First-principles data

formula	symmetry	system	method	ionization potential [eV]	experimental value
α-calcium fluoride	-	(111) face, slab thickness = 18.8 Å	DFT-r2SCAN	8.51	CaF2 (Fm-3m): ionisation energy 11.96 eV (printed as work function, Fermi energy plus half the gap)
In3PAs2	P3m1	(11-20) surface, 8.6 Å film	DFT-PBE	5.01	-
wurtzite cadmium sulfide	P63mc, hexagonal	(10-10) face, slab thickness = 14.3 Å	PBE0@PBE	6.96	CdS (P63mc): ionisation energy 7.26 eV (photoemission)
trigonal Al3AsP2	P3m1, trigonal	(11-20) face, slab thickness = 7.8 Å	PBE+D3	5.43	-